DFT results

Calculations on platinum(II) sulfide (P63mc, no. 186) with LDA yield a mean atomic volume of 18 Å^3/atom. In experiments on PtS (P42/mmc), the volume is 18.36 Å³/atom (diffraction).

Calculations on W3GaC2 (P63/mmc, no. 194) ((0001) biaxial strain, ε = -1.6%) with GGA-PBEsol yield a mean atomic volume of 12 Å^3/atom.

Calculations on C2H5N3O3 (Cc, no. 9) with PET-OMAD-S+D3(BJ) (machine-learned potential) yield a mean atomic volume of 8 Å^3/atom. In experiments on it, the volume is 8.42 Å³/atom (77 K, diffraction).

Calculations on C16F8I2 (P21/c) (at 6 GPa) with r2SCAN+D3(BJ) yield a mean atomic volume of 12 Å^3/atom. In experiments on C16F8I2 (P21/c) at ambient pressure, the volume is 15.33 Å³/atom (123 K, diffraction).

With HSE, we obtain for lead hafnate (R-3, no. 148) (remark: doubtful: it relaxed to a cell whose proportions differ from the given one's by over 8%) a mean atomic volume of 19 Å^3/atom. As measured, PbHfO3 (Pbam) has a volume of 14.10 Å³/atom (100 K, diffraction).

Calculations on SbNO2F6 (Cmmm, no. 65) with rev-vdW-DF2 yield a mean atomic volume of 14 Å^3/atom.

Calculations on SrCoRh4P2 (Immm, no. 71) with r²SCAN yield a mean atomic volume of 15 Å^3/atom.

Calculations on V2MoO6 (P-31m, no. 162) with vdW-DF2 yield a mean atomic volume of 11 Å^3/atom.